Simulation summary

lead tin selenide (Pb2SnSe3) in P-3m1 by revTPSS (remark: doubtful: the gap is so narrow that the bands may be crossed or inverted) → calculated smallest direct gap 0.063 eV [lab value: Pb2SnSe3 (alloy, Fm-3m): band gap 0.1 eV (film, doped, 2 K, infrared Landau-level magneto-spectroscopy)]
W2SSe3 in P3m1, neutral W-on-Se antisite (site 1 of 3), 24 atoms per supercell, pure elements as reference by PBE (remark: doubtful: it includes the strain energy of another functional's geometry) → E_form 5.87 eV
TiGa3 intermetallic, thin film exposing the (100) face, t ≈ 8 Å, outermost Ga atoms replaced with Al by PBEsol → avg. NN distance rNN 2.672 angstrom, vertical distance between the top and bottom atoms 5.856 angstrom, shortest interatomic distance between a substituted site and the remainder of the film 2.692 angstrom
ZnGePAs in R3m by PBEsol (remark: doubtful: it includes the strain energy of another functional's geometry) → ΔHf -0.04 eV atom⁻¹
NiPdGeSi in Pmc21 by PBE → volume per atom 14.5 Å^3/atom
In2AlP2As in P3m1, (11-20) surface, 4.2 Å film by PW91 → calculated band gap 1.93 eV
rubidium lithium bismuth oxide (RbLi6BiO6) in R-3m, neutral O vacancy defect, 28 atoms per supercell by HSE06@PBE (remark: doubtful) → calculated width of the largest electronic gap close to EF 1.604 eV
CoCu4 intermetallic in C2/m, (100) surface plane, 11.0 Å slab by MEAM (force field) → surface energy γ 1.44 J m-2
InGaP2 in Pmn21, (100) surface, 4.0 Å film by HSEsol → ionization potential (IP) 6.18 eV
CSi3 in P3m1 by PBEsol → DOS within ~0.2 eV of EF 0.256 states/eV per atom, average vF 5.772 10⁵ m/s
wurtzite mercury(II) selenide(10-10) surface, 15.1 Å slab by Stillinger-Weber (force field) → surface energy γ 0.46 J m-2
TiSnTe4 in P3m1, Sb substituting for Ti, 1 in 4 by PBE+D3(BJ) → DOS within ~0.4 eV of EF 0.524 states/eV per atom
CoFe intermetallic in Cmmm, (010) surface plane, 6.0 Å slab by PBEsol → surface energy γ 2.65 J m-2
GeBi4Te7 in P-3m1, neutral Bi vacancy (site 2 of 2), 36-atom cell by rev-vdW-DF2 → average outward relaxation of the first-neighbor shell around the defect -0.107 angstrom, maximum atomic displacement in the host lattice 0.166 angstrom
In2Cu2SSe3 in C2, substitutional Cl impurity at the Se site (site 1 of 2), 8.33% Cl substitution by LDA → unit-cell edge length a 12.71 angstrom, b 5.648 angstrom, unit-cell parameter c 5.657 angstrom, average nearest-neighbor distance at the 4-coordinate dopant site 2.600 angstrom, ΔV/V (per-atom volumes) 0.753 %
tantalum tungsten molybdenum nitride (TaWMoN3) in P3m1 by TPSS → DOS within ~0.4 eV of EF 0.489 states/eV per atom
zirconium tin sulfide (ZrSnS4) in P3m1 by AM05 → calculated width of the largest electronic gap close to EF 0.827 eV, calculated HOMO-LUMO gap 0.827 eV
In4Br3Cl in Cm by PBE → volume per atom 33.7 Å^3/atom
InGaSeTe in R3m by HSE06@PBE → calculated smallest direct gap 1.054 eV
gallium aluminum arsenide (GaAlAs2) in Cm, neutral Al vacancy defect (site 1 of 3), 36 atoms per supercell by PBEsol+D3(BJ) → total magnetization of the cell 0.928 μ_B, max. atomic spin moment ms 0.292 μ_B
hexagonal rhodium monoboride(10-10) surface, 8.7 Å slab by PBE → DOS within ~0.2 eV of EF 0.227 states/eV per atom
CuZrSiP(100) surface in P4/nmm, 3.6 Å slab by PBEsol → electron work function 4.66 eV
carborundum in Cm, neutral Si vacancy defect (site 5 of 5), 30 atoms per supercell by LDA (remark: doubtful) → DOS within ~0.4 eV of EF 0.082 states/eV per atom
laitakarite (Bi4Se3) in R-3m, neutral Bi vacancy defect (next to 6 Se), 28-atom cell, Se-rich growth conditions by PBE+D3(BJ) (remark: doubtful) → E_form 1.08 eV
ruthenium aluminum nitride (RuAl2N3) in Pmmn, (010) surface plane, 8.3 Å slab by PBE → DOS within ~0.2 eV of EF 0.511 states/eV per atom
Fe2AsCl in P4mm by PBE+D3(BJ) → DOS within ~0.2 eV of EF 0.474 states/eV per atom, average vF 3.060 10⁵ m/s, spin polarization near the Fermi level 22.97 %, max. atomic spin moment ms 2.287 μ_B
NiFe intermetallic, thin film exposing the (001) face, ~8 Å thick ({311} of the parent cubic lattice), outermost Fe replaced by Mn by PBEsol → avg. NN distance rNN 2.411 angstrom, vertical distance between the top and bottom atoms 7.281 angstrom, shortest interatomic distance between a substituted site and the remainder of the film 2.424 angstrom
CoNi3Si8 in Pmmm, Mn substituting for Ni (site 1 of 2), 1 in 6 by PBE → unit-cell edge length a 3.806 angstrom, b 5.433 angstrom, unit-cell parameter c 7.626 angstrom, average nearest-neighbor distance at the 8-coordinate dopant site 2.326 angstrom, ΔV/V (per-atom volumes) -0.252 %
RhPt intermetallic in R-3m by PBE → DOS within ~0.2 eV of EF 1.661 states/eV per atom, average vF 4.301 10⁵ m/s
KYCdN2 in P-4m2 by PW91 → volume per atom 22.9 Å^3/atom
TiTaRu2Al2 intermetallic in Pmm2, substitutional Co impurity at the Ru site (next to 4 Al and 4 Ti), 12.5% Co substitution by PBE → DOS within ~0.4 eV of EF 0.562 states/eV per atom
Al2Ga2InPAs4 in Cm by PBE0@PBE → calculated band gap 2.09 eV